Simulation summary

r²SCAN run on cubic LiOsO3 (lithium osmate) (Im-3) finished: largest local moment = 1.07 μ_B, spontaneous magnetization = 0.00 T, ferromagnetic stabilization energy relative to the lowest competing magnetic order = -168 meV per magnetic atom
r²SCAN run on orthorhombic CeCo3Al6 (Cmcm) finished: magnetic moment = 0.03 μB/atom
HSE06 run on antifluorite rubidium telluride (Fm-3m) finished: calculated energy gap = 2.66 eV [lab value: Rb2Te (phase not stated): band gap = 3.3 eV]
r²SCAN run on orthorhombic NaGaH4 (sodium gallium hydride) (Ama2) finished: magnetic moment = 0.00 μB/atom
r²SCAN run on Li5CuS3 (I-4m2) finished: heat of formation = -1.28 eV per atom
G0W0@r²SCAN run on tetragonal K5Ag2Se2Cl3 (I4/mmm), start: r²SCAN finished: min. E_g^dir (G0W0, r2SCAN start) = 2.28 eV, difference between the direct and fundamental band gaps (G0W0 from r2SCAN) = 0.00 eV
r²SCAN run on GdCrO3 (Pnma) finished: calculated E_g^dir = 2.54 eV [lab value: optical gap = 3.21 eV (from a Tauc plot for a direct gap, at an unstated temperature, by diffuse reflectance, on a powder)]
r²SCAN+rVV10 run on monoclinic Rb8Pd3Sb8 (C2/m), no spin finished: calculated energy gap = 0.00 eV